DFT results

formula, space group, case, method, remark, result, experimental value
Sr₃AsN(1 0 0) surface, "Pnma, no. 62", -, r2SCAN, -, ionization energy 1.77 eV, -
Tb4As2Se3, Cm, -, r²SCAN+rVV10, -, volume 27.0 Å³ per atom, -
Zn₁₅PbSr₈O₂₄, "Pmm2, no. 25", -, HSE06, -, calculated band gap with spin-orbit coupling 2.21 eV; density 6.16 g/cm³; energy above competing phases 93 meV/atom, -
RbTa8C4Se8, P3m1, (0001) surface, "BEEF-vdW, on RPBE's structures", -, adsorption energy of O by BEEF-vdW 2.03 eV, -
cubic magnesium nitride, -, -, "r²SCAN, without spin-orbit coupling, averaged at 300 K, over all directions", -, mean hole mass 4.39 mₑ, -
MnSn3O8, P21/c, -, r²SCAN+rVV10, the crystal is unstable, energy to give off O2 2.32 eV per molecule, -
germanium disulfide, "Ibam, no. 72", -, r²SCAN+rVV10, -, volume 25.8 Å³ per atom, GeS2 (I-42d): volume = 22.88 Å³/atom (diffraction)
SnZr₂(213̄0) surface, "P6₃/mmc, no. 194", -, r2SCAN, -, work function 3.87 eV, -